compound  symmetry  case  theory  remark  highest phonon wavenumber at q = 0 (without LO–TO splitting) [cm^-1]  experiment
trigonal CoCuAl3  #156  -  PBEsol  without LO-TO splitting  386  -
cubic rhenium(VI) oxide  #221  -2.25% uniaxial strain along [110]  r2SCAN  without LO-TO splitting  747  -
rhombohedral ScGaPAs  #160  -  PET-OMAD-S (machine-learned potential)  without LO-TO splitting  336  -
orthorhombic Al3NP2  #44  -  PBEsol  without LO-TO splitting  655  -
zinc-blende cadmium monosulfide  -  +3.6% uniaxial strain along [111]  PBEsol  without LO-TO splitting  228  CdS (F-43m): highest zone-centre phonon = 246 cm⁻¹ (film, 4.1 nm, 100 K, in situ resonant Raman)
cubic YAg2Cd  #225  -  PBEsol  without LO-TO splitting  167  -
antiperovskite Sr3NSb  -  at 2 GPa  PBEsol  without LO-TO splitting  251  -
CsCl-type ruthenium monosilicide  -  -1.5% uniaxial strain along [110]  PBE  without LO-TO splitting  254  -
alpha-germanium(II) telluride  #160  -1% biaxial strain in the (0001) plane  PET-OMAD-S (machine-learned potential)  without LO-TO splitting  112  unstrained GeTe (rhombohedral, R3m): highest zone-centre phonon = 122 cm⁻¹ (A1 mode, Raman)
NiCuAl  I4mm  -  PBEsol  without LO-TO splitting  314  -
zinc-blende boron monoarsenide  -  +3.6% uniaxial strain along [111]  PET-MAD-S 1.6 (machine-learned potential)  without LO-TO splitting  669  unstrained BAs (zinc blende, F-43m): highest zone-centre phonon = 698 cm⁻¹ (single crystal, 294 K, Raman spectroscopy)
α-hexaboron monoxide  -  -  PBEsol  without LO-TO splitting  1149  -